DFT results

When a neutral missing indium atom in monoclinic ordered In₀.₅Al₀.₅I₂ (P2₁/m, #11) (24-site supercell) is calculated with HSEsol, the calculated widest band gap in the vicinity of the Fermi level is 2.641 eV, the calculated energy of the lowest unoccupied state relative to the highest occupied state is 0.703 eV, the total spin magnetic moment of the cell is 1 μB and the maximum local spin moment is 0.343 μB.
When Cd substituting for In (6-fold site) in MgIn2O4 (Imma) (1 in 8) is calculated with hybrid DFT (HSE06), the calculated widest band gap in the vicinity of the Fermi level is 1.687 eV, the calculated energy of the lowest unoccupied state relative to the highest occupied state is 0.227 eV, the total spin magnetic moment of the cell is 1 μB and the maximum local spin moment is 0.269 μB.
We ran hybrid DFT (HSE06) on a neutral hafnium interstitial in monoclinic Tl₂PbHfS₄ (C2/c, #15) (32-site supercell) and found that its calculated widest band gap in the vicinity of the Fermi level is 0.767 eV and its calculated energy of the lowest unoccupied state relative to the highest occupied state is 0.134 eV.
We ran hybrid DFT (HSE06) on tetragonal Rb₂CuAuCl₂Br₄ (I4/mmm, #139) and found that its calculated widest band gap in the vicinity of the Fermi level is 2.136 eV and its calculated energy of the lowest unoccupied state relative to the highest occupied state is 1.226 eV.
We ran DD-RSH-CAM on Pb substituting for Al (site 1 of 2) in LiHAlPO5 (P-1) (1 in 4) and found that its calculated widest band gap in the vicinity of the Fermi level is 3.891 eV, its calculated energy of the lowest unoccupied state relative to the highest occupied state is 3.210 eV, its total spin magnetic moment of the cell is 1 μB and its maximum local spin moment is 0.281 μB.
Measurements on undoped Sr2CdTeO6 (P21/c) find a band gap of 3.8 eV (powder, diffuse reflectance). We ran RS-DDH+SOC on a neutral missing oxygen atom (4-fold site) in monoclinic Sr₂CdTeO₆ (C2/m, #12) (30-site supercell) and found that its calculated widest band gap in the vicinity of the Fermi level is 3.465 eV and its calculated energy of the lowest unoccupied state relative to the highest occupied state is 3.465 eV.
We ran DFT (r2SCAN) on monoclinic NaCuHf₂Se₅ (P2₁/m, #11) and found that its calculated widest band gap in the vicinity of the Fermi level is 0.814 eV and its calculated energy of the lowest unoccupied state relative to the highest occupied state is 0.814 eV.
We ran DFT-PBEsol on iron replacing silicon in monoclinic In₂Si₂O₇ (indium disilicate) (C2/m, #12) (1 in every 8 substituted) (remark: doubtful) and found that its calculated widest band gap in the vicinity of the Fermi level is 0.853 eV.
When tetragonal FrLiHgS₂ (I4̄m2, #119) is calculated with DFT-PBEsol, the calculated widest band gap in the vicinity of the Fermi level is 1.129 eV and the calculated energy of the lowest unoccupied state relative to the highest occupied state is 1.129 eV.
When indium replacing vanadium in zircon-type bismuth vanadate (1 in every 6 substituted) is calculated with hybrid DFT (HSE06), the calculated widest band gap in the vicinity of the Fermi level is 2.829 eV and the calculated energy of the lowest unoccupied state relative to the highest occupied state is 0.029 eV.
When C substituting for P (site 1 of 5) in In5AlP5As (Cm) (1 in 15) is calculated with hybrid DFT (HSE06), the calculated widest band gap in the vicinity of the Fermi level is 1.307 eV and the calculated energy of the lowest unoccupied state relative to the highest occupied state is 0.000 eV.
We ran hybrid DFT (HSE06) on O substituting for P (site 1 of 3) in AlB4P3As2 (R3m) (1 in 12) and found that its calculated widest band gap in the vicinity of the Fermi level is 1.012 eV and its calculated energy of the lowest unoccupied state relative to the highest occupied state is 0.000 eV.
When a neutral Sr vacancy in SrPb2O2Cl2 (C2/m) (28-atom cell) is calculated with DFT (LDA), the calculated widest band gap in the vicinity of the Fermi level is 2.455 eV and the calculated energy of the lowest unoccupied state relative to the highest occupied state is 0.037 eV.
We ran hybrid DFT (HSE06) on orthorhombic SrLaAuSTe₂ (Cmcm, #63) and found that its calculated widest band gap in the vicinity of the Fermi level is 1.446 eV and its calculated energy of the lowest unoccupied state relative to the highest occupied state is 1.446 eV.
When antimony replacing tin in tetragonal Cd₃SnTe₄ (I4̄2m, #121) (1 in every 4 substituted) is calculated with hybrid DFT (HSE06) (remark: doubtful), the calculated widest band gap in the vicinity of the Fermi level is 0.527 eV.
As measured, MgBi2O6 (P42/mnm) has an optical gap of 1.8 eV (at an unstated temperature, on a degenerate n-type polycrystal). When Cr substituting for Mg in MgBi2O6 (P42/mnm) (1 in 4) is calculated with HSEsol (remark: doubtful: the moment doesn't fit the electron count, so bands are partly filled on this k-mesh), the calculated widest band gap in the vicinity of the Fermi level is 0.339 eV, the calculated energy of the lowest unoccupied state relative to the highest occupied state is 0.000 eV, the total spin magnetic moment of the cell is 2.75 μB and the maximum local spin moment is 2.830 μB.